[r2SCAN] TiCoAl (P6₃/mmc, hexagonal): lattice constant a = 4.172 Å, lattice constant c = 10.71 Å
[HSE06] Mg₂AuGaSe₄ (100) surface (I4̄2m, tetragonal), 14.8 Å thick film: surface energy = 0.54 J/m2
[r2SCAN] Nb₂RhAu₂ (Immm, orthorhombic): formation energy = -0.27 eV/atom
[BEEF-vdW] YNi₄As₂ (P4₂/mnm, tetragonal): density of states within about 0.4 eV of the Fermi level = 0.760 states/eV per atom
[mTASK] YLu2ScO6 (R3), neutral Lu vacancy (site 2 of 2), 30-atom cell: net spin moment of the cell = 3 μB, largest spin moment on one atom = 0.511 μB
[LDA] Te (001) surface (Pm3̄m, cubic), 9.5 Å thick film (remark: doubtful): work function = 4.66 eV [experiment: Te (P3121): work function = 4.95 eV]
[HSE06] BaAg₂IrF₈ (P2/m, monoclinic), neutral Cu in an interstitial position, 36 atoms per supercell: net spin moment of the cell = 2 μB, largest spin moment on one atom = 0.593 μB
[PBEsol] Ir₄Rh (101̄1) surface (R3̄m, rhombohedral), 9.3 Å thick film: computed band gap = 0.00 eV